Computed values

Task: estimate the HSE06 result for YScRhNi (F-43m).
Answer: theoretical Eg 0.00 eV

Q: What does r2SCAN give for ZrPbO3 (R-3, no. 148)?
A: The atomic volume is 17.4 Å^3/atom.
When ZrPbO3 (Pbam) is measured, the volume is 14.25 Å³/atom (300 K, diffraction).